Simulation summary

orthorhombic intermetallic La₂Ni₃Ga₅ [Ibam] by DFT (r2SCAN) → volume 17.8 Å³/atom
monoclinic Ag₈Rh₇AsS₁₆ [Cm] by r²SCANh → volume 19.5 Å³/atom
In12RuV3O28 [Cm] by DFT (r2SCAN) → volume 12.0 Å³/atom
tetragonal intermetallic TiPd₄Zn₃ [I4/mmm] by DFT (r2SCAN) → volume 14.3 Å³/atom
monoclinic indium vanadium oxide (InV₃O₉) [P2₁/m] by hybrid DFT (HSE06) → volume 10.3 Å³/atom
tetragonal La₂Mn₂O₃Se₂ [I4/mmm] by DFT (r2SCAN) → volume 18.0 Å³/atom
Sr16Ni15MnO48 [Cm] by r²SCAN+U → volume 12.1 Å³/atom
monoclinic calcium silver vanadium oxide (Ca₇AgV₈O₁₆) [C2] by hybrid DFT (HSE06) → volume 11.5 Å³/atom
Cd3Ga2Te6 [C2] by DFT (r2SCAN) → volume 33.6 Å³/atom
orthorhombic MgAl₂GeN₄ [Pmn2₁] by DFT (r2SCAN) → volume 11.0 Å³/atom
Cr3Al2B2 [Cmmm], no spin by DFT (r2SCAN) → volume 10.4 Å³/atom
orthorhombic zirconium titanium germanide (ZrTi₂Ge) [Cmcm] by DFT (r2SCAN) → volume 18.1 Å³/atom
monoclinic Al₂Ge₂O₇ [C2/c] by hybrid DFT (HSE06) → volume 11.5 Å³/atom; vs measured: volume 11.39 Å³/atom (diffraction)
Ba24W6TcSbO48 [Fm-3m] by DFT (r2SCAN) → volume 17.4 Å³/atom
hexagonal CaRh₆Si₃Sb [P-6m2] by DFT (r2SCAN) → volume 15.4 Å³/atom
monoclinic NbTe₁₆Se₇O₅₆ [Cm] by HSE06+D3 → volume 15.1 Å³/atom